compound & space group & case & observed & theory & remark & result \\
\hline
RbAuTe & P6$_3$/mmc & - & - & PBEsol+D3(BJ) & - & formation energy per atom -0.56 eV per atom \\
Al3Y & Pm-3m & on the lattice of Mg3Y & - & PET-MAD-S 1.6 (machine-learned potential) & - & lowest optical phonon frequency at Γ (imaginary shown as negative) -36.95 cm-1 \\
Hf3C & Immm & - & - & DFT-LDA & - & density of states within about 0.4 eV of the Fermi energy 0.775 states/eV per atom \\
KNaPH & P3m1 & - & - & vdW-DF2 & - & B$_0$ 17 GPa \\
Cs$_3$AuSeS & R3c & - & - & DFT (PBEsol) & - & formation energy per atom -0.98 eV per atom \\
Sc$_2$Ni$_2$Si & Immm & - & - & hybrid DFT (HSE06) & without LO-TO splitting & highest Γ-point phonon frequency 370 cm-1 \\
Ta$_2$MoWC$_3$ & R3m & - & - & PET-OMat-S (machine-learned potential) & - & B$_0$ 281 GPa \\
BaCu2Si & R-3m & - & - & MACE-MPA-0 (machine-learned potential) & - & mean atomic volume 22.1 Å^3/atom \\
Hf$_2$RhCu$_3$ & P4mm & at 16 GPa & - & hybrid DFT (HSE06) & - & mean atomic volume 14.1 Å^3/atom \\
Ag2CaSnCl6 & R3 & - & - & DFT (r2SCAN) & - & lowest optical phonon frequency at Γ (imaginary shown as negative) 41.98 cm-1; average electronic part of the relative permittivity 3.696; isotropically averaged refractive index n(λ → ∞) 1.923; birefringence (n$_e$ − n$_o$) -0.024 \\
RbTlCuAuI$_4$ & C2 & +1% uniaxial strain along [100] & - & DFT (r2SCAN) & - & computed E$_{gap}$ 2.57 eV \\
YCoC$_2$ & Amm2 & - & - & DFT (PBEsol) & - & mean atomic volume 11.7 Å^3/atom \\
Cs$_2$TaOF$_5$ & I4mm & - & - & MACE-MPA-0 (machine-learned potential) & - & modulus of rigidity (Hill average) 3.18 GPa; Hill-averaged Young's modulus 8.75 GPa; elastic stiffness constant C$_{11}$ 14.04 GPa; elastic stiffness constant C$_{12}$ 10.53 GPa; elastic stiffness constant C$_{13}$ 9.49 GPa; elastic stiffness constant C$_{33}$ 20.75 GPa \\
Pt$_3$Te$_4$Se$_2$ & R3 & - & - & r2SCAN+rVV10+SOC & - & formation energy per atom -0.39 eV per atom \\
ZrTi$_2$TaN$_4$ & R3m & - & - & hybrid DFT (HSE06) & - & density of states within about 0.2 eV of the Fermi energy 0.326 states/eV per atom \\
NiAl & P213 & - & NiAl (Pm-3m): volume = 11.96 Å³/atom (diffraction) & PET-OMAD-S (machine-learned potential) & - & mean atomic volume 12.0 Å^3/atom \\